Computed values

r²SCAN gives La2Th2Ir6O19 [C2] a volume of 12 Å³ per atom. r2SCAN+rVV10 gives Sr3Ac2Sn4 [Pnma] (no spin) a volume of 35 Å³ per atom. When KLaP2S6 (P21/c) is measured, the volume is 24.10 Å³/atom (169 K, diffraction). r2SCAN+rVV10 gives KLaP2S6 [P2_1/c] a volume of 24 Å³ per atom. r2SCAN+rVV10 predicts that Sc10Bi3Te3 [P-62m] has a volume of 23 Å³ per atom. r2SCAN+U predicts that RhMo7(P2O7)8 [P-1] has a volume of 13 Å³ per atom. GGA-PBEsol gives V5Sn [Cmmm] a volume of 14 Å³ per atom. r²SCAN predicts that Ba2CoZr3F20 [P1] has a volume of 15 Å³ per atom. r²SCAN predicts that Au5ZnGa [Cm] has a volume of 17 Å³ per atom.